Computed values

compound  symmetry  case  observed  method  remark  result
CaS2  I4/mcm  on the lattice of BaS2  -  DFT-HSE06  -  computed Eg^dir 2.701 eV
Y2Zr2Ag  I4/mmm  -  -  DFT-HSE06  -  average DOS within approximately ±0.2 eV of the Fermi level 1.083 states/eV per atom
MgScZr2  P4mm  -  -  DFT-r2SCAN  -  cell parameter a 3.217 Å; unit-cell parameter c 9.022 Å; crystal density 4.477 g/cm^3; mean nearest-neighbor separation 3.189 Å
In4BiSb3S12  Pm  -  -  DFT-PBEsol  -  polycrystalline longitudinal sound velocity 3.438 km/s; aggregate shear-wave velocity VS 1.860 km/s; θD from the mean sound velocity 216.4 K
OsRuAs4  P2/m  -  -  OFR2  -  atomic volume 16.8 Å³/atom
SnSe  P3m1  +2.4% biaxial strain in the (0001) plane  unstrained SnSe (orthorhombic, Pnma): density = 6.179 g/cm³ (300 K)  r²SCAN+rVV10  -  cell parameter a 4.015 Å; unit-cell parameter c 4.452 Å; crystal density 5.282 g/cm^3; mean nearest-neighbor separation 2.769 Å; shortest Sn–neighbor distance in the first coordination shell 2.769 Å; distance from Sn to its farthest first-shell neighbor 2.769 Å
MgCd2BiClI2  Pm  -  -  DFT-PBEsol  -  atomic volume 38.1 Å³/atom
Hg3Zn4Se7  R3  -  -  DFT-PBEsol  -  Hill-averaged shear modulus GH 21.40 GPa; modulus of elasticity (Hill average) 57.22 GPa; elastic stiffness constant C11 92.63 GPa; elastic stiffness constant C12 43.84 GPa; elastic stiffness constant C13 38.46 GPa
CdBi3N  Pm-3m  -  -  optB88-vdW  without LO-TO splitting  maximum zone-center phonon frequency (no LO-TO splitting) 71 cm-1
NaGaO2  R-3m  -  NaGaO2 (Pna21): volume = 13.12 Å³/atom (diffraction)  vdW-DF3-opt2  -  atomic volume 10.4 Å³/atom
Na2TlInBr4  P2/m  -3% uniaxial strain along [100]  -  DFT-HSE06  -  computed Eg^dir 3.451 eV; E_strain 1.468 meV/atom; uniaxial stress (tension positive) -0.476 GPa
BiSb3S6  Cm  at 1.5 GPa  -  HISS  -  computed electronic band gap 1.05 eV
Sn2TiS6  C2/m  -  -  DFT-HSE06  doubtful: it includes the strain energy of another functional's geometry  formation energy per atom -0.70 eV per atom
Nb2Rh4ZnHg  Cmmm  -  -  DFT-PBEsol  -  incompressibility 229 GPa
Ba2Cu2CoO2S2  I4/mmm  at 3 GPa  -  DFT-PBEsol  without LO-TO splitting  maximum zone-center phonon frequency (no LO-TO splitting) 529 cm-1
Sr4AsBiO  I4mm  on the lattice of Sr4PBiO  -  DFT-PBEsol  -  computed electronic band gap 0.99 eV
TeS2  C2  -  -  HLE17  -  computed electronic band gap 2.01 eV
Al4S2TeSe3  P1  -  -  DFT-HSE06  doubtful: it includes the strain energy of another functional's geometry  mixing energy relative to Al2SSe2 and Al2STe2 in the Imm2 structure 9.986 meV/atom
Nb3RuMo4  P4/mmm  -  -  MACE-MPA-0 (machine-learned potential)  -  incompressibility 268 GPa
AuSn2In  P4/mmm  -  -  DFT-HSE06  doubtful: it includes the strain energy of another functional's geometry  formation energy per atom 0.08 eV per atom
TiGa2Al  I-4m2  -  -  DFT-r2SCAN  -  average DOS within approximately ±0.2 eV of the Fermi level 0.344 states/eV per atom; mean carrier speed at the Fermi energy 5.862 10⁵ m/s; polarization-averaged intraband plasma energy 4.702 eV; ħω_p,ab 4.873 eV; intraband plasma energy for polarisation parallel to the c axis 4.341 eV; orientation-averaged ρλ product 14.30 10⁻¹⁶ Ω m²
Ba2CrNbO6  Fm-3m  -  -  DFT-PBEsol  not the ground state  formation energy per atom -2.81 eV per atom
NaTlCaS2  C2/m  -  -  r²SCAN+SOC  doubtful  electron effective mass m* 1.35 mₑ
ScAuGe  P63mc  -1% uniaxial strain along [11-20]  unstrained ScAuGe (P63mc): volume = 18.34 Å³/atom (diffraction)  MACE-MPA-0 (machine-learned potential)  -  atomic volume 18.8 Å³/atom
ZrTi2C  Cmmm  -  -  DFT (LDA)  -  average DOS within approximately ±0.2 eV of the Fermi level 0.906 states/eV per atom; mean carrier speed at the Fermi energy 2.817 10⁵ m/s
Hf2Ti4CN5  P3m1  -  -  MS1  doubtful: it includes the strain energy of another functional's geometry  formation energy per atom -1.61 eV per atom
Pt2Cu2Al  I4/mmm  -  -  PET-OMat-S (machine-learned potential)  -  formation energy per atom -0.53 eV per atom
Ba2SrAs2  P-3m1  +1.5% biaxial strain in the (0001) plane  -  M06  -  computed electronic band gap 1.53 eV
FeRh4Ge3  P4/mmm  -  -  HSEsol  -  atomic volume 13.5 Å³/atom
Mg2SnPbS2Se2  Cm  -2% uniaxial strain along [001]  -  DFT-PBEsol  -  computed electronic band gap 0.87 eV
Sn2GeSTe2  P3m1  at 8 GPa  -  DFT-r2SCAN  -  lowest q = 0 optical phonon frequency ν_opt (minus sign if imaginary) 55.66 cm-1
La3YO  Pm-3m  at 1 GPa  -  r²SCAN+SOC  -  atomic volume 27.5 Å³/atom